| Compound | Space group | Case | Functional | Remark | Result | measured |
|---|---|---|---|---|---|---|
| HgCN2 | P21/c | -1.5% biaxial strain in the (010) plane | r2SCAN+rVV10 | - | longest C bond length in the first coordination shell 1.277 Å; relative change in the (010) interplanar spacing 1.233 % | - |
| Ga2Al2Te3SSe2 | P1 | - | MACE-MPA-0 (machine-learned potential) | - | formation energy from the elements -0.55 eV/atom | - |
| RhNiSi₂ | P4mm, #99 | - | HSE06 hybrid DFT | doubtful: it includes the strain energy of another functional's geometry | formation energy from the elements -0.70 eV/atom | - |
| Au₂Ga₂Se₃S | Pm, #6 | - | r2SCAN meta-GGA | - | calculated bandgap 1.06 eV | - |
| RbTaF6 | Fm-3m | +2% uniaxial strain along [111] | r2SCANh | - | calculated direct gap E_g,dir 8.288 eV | - |
| Li₄Ag₄Se₃S | Cm, #8 | - | vdW-DF-C09 | - | calculated bandgap 0.73 eV | - |
| silicon(IV) oxide | Ibam, #72 | -1.2% isotropic strain within the (010) plane | DFT (PBEsol) | - | lowest ω_opt(Γ) (< 0 if imaginary) -55.78 cm⁻¹; average electronic part of the relative permittivity 2.450; static refractive index n(0) averaged over directions 1.565 | unstrained SiO2 (amorphous): electronic permittivity 2.25, refractive index 1.46 (glass) |
| Ca₄N₂HI | R3̄m, #166 | - | DFT-LDA | - | Debye temperature from elastic wave velocities 420.6 K | - |
| TiTa₂NbC₄ | Pmm2, #25 | - | MACE-MPA-0 (machine-learned potential) | - | G_H 211.1 GPa; Young's modulus (Voigt–Reuss–Hill average) 522.7 GPa; Voigt-Reuss-Hill Poisson ratio ν_VRH 0.238; isotropic aggregate V_P 7.682 km s⁻¹; speed of sound (shear waves, polycrystal) 4.503 km s⁻¹; Debye temperature from elastic wave velocities 668.7 K | - |
| Ta₂V₃Mn | R3̄m, #166 | - | DFT (PBEsol) | - | mean atomic volume 14.1 Å³ per atom | - |
| Cs₂BaCd₂Se₄ | C2/m, #12 | - | r2SCAN meta-GGA | without LO-TO splitting | maximum zone-center phonon frequency (no LO-TO splitting) 194 cm⁻¹ | - |
| CuHg₂InTe₄ | I4̄2m, #121 | - | DFT (PBEsol) | - | formation energy from the elements -0.18 eV/atom | - |
| Nb₇Pt | I4/mmm, #139 | - | HSE06 hybrid DFT | without LO-TO splitting | maximum zone-center phonon frequency (no LO-TO splitting) 250 cm⁻¹ | - |
| Be3Cd3SeTe5 | P3m1 | - | r2SCAN meta-GGA | - | mean atomic volume 27.8 Å³ per atom | - |
| Cu2InScO4 | P2/m | - | r2SCAN meta-GGA | - | mean atomic volume 13.2 Å³ per atom | - |
| BiSbTe2Cl2 | Pm | - | vdW-DF3-opt2 | - | CBM effective mass 0.17 m₀ | - |
| W2ZnSe4 | Fd-3m | - | DFT (PBEsol) | - | formation energy from the elements -0.02 eV/atom | - |
| TaVC₂ | P4/mmm, #123 | - | r2SCAN+rVV10 | - | DOS near E_F (about ±0.4 eV) 0.490 states/eV per atom | - |
| MgHg₂SSe₂ | Immm, #71 | - | LAK | doubtful: it includes the strain energy of another functional's geometry | formation energy from the elements -0.31 eV/atom | - |
| HfTiMo₂ | P4/mmm, #123 | - | PET-OMAD-S (machine-learned potential) | - | formation energy from the elements -0.01 eV/atom | - |
| Pb₂Sn₂Se₃Te | Cm, #8 | - | HSE06 hybrid DFT | - | calculated bandgap 0.45 eV | - |
| rutile germanium(IV) oxide | P4₂/mnm, #136 | -1% isotropic strain within the (110) plane | GLLB-SC | - | calculated bandgap 3.87 eV | unstrained GeO2 (rutile, P42/mnm): band gap 4.68 eV (10 K, optical absorption) |
| BaSrSe2O6 | R-3 | +1% uniaxial strain along [1-100] | DFT (PBEsol) | - | lowest ω_opt(Γ) (< 0 if imaginary) 75.23 cm⁻¹; average electronic part of the relative permittivity 3.305; static refractive index n(0) averaged over directions 1.818 | - |
| Cu₂GeSTe₂ | Imm2, #44 | under uniaxial strain of -1.5% in the [001] direction | DFT (PBEsol) | without LO-TO splitting | maximum zone-center phonon frequency (no LO-TO splitting) 306 cm⁻¹ | - |
| V₅Al | Cmmm, #65 | - | DFT (PBEsol) | - | isotropic aggregate V_P 6.720 km s⁻¹; speed of sound (shear waves, polycrystal) 3.319 km s⁻¹; Debye temperature from elastic wave velocities 468.2 K | - |
| Hf₂TiN₂ | R3̄m, #166 | - | BEEF-vdW | doubtful: the average over energy may be far from the value at the Fermi level itself, and can even change the other way | DOS near E_F (about ±0.2 eV) 0.487 states/eV per atom | - |
| VRh₃ | Pm3̄m, #221 | - | AM05 | - | DOS near E_F (about ±0.2 eV) 0.586 states/eV per atom; ⟨v_F⟩ 4.862 10⁵ m/s | - |
| HgSb2Se2Cl2 | C2/m | - | GW (G0W0 from PBE) | - | calculated bandgap 1.49 eV | - |
| magnesium dibromide | R3̄m, #166 | - | r2SCAN+D4+SOC | - | mean atomic volume 27.0 Å³ per atom | - |
| BaSi₆N₈O | Imm2, #44 | pressurized to 3 GPa | r2SCAN+SOC | - | calculated direct gap E_g,dir 4.929 eV | - |
| AgGaTeS | I2₁2₁2₁, #24 | - | GW (G0W0 from r2SCAN) | - | calculated bandgap 1.63 eV | - |
| CoNiTe₄ | P2₁/c, #14 | - | PBEsol+DMFT | - | long-time d-shell moment in the paramagnet (maximum over sites) 0.227 μ_B; largest instantaneous d-shell moment m_inst 1.379 μ_B; quasi-particle mass in units of the bare band mass 1.363 | - |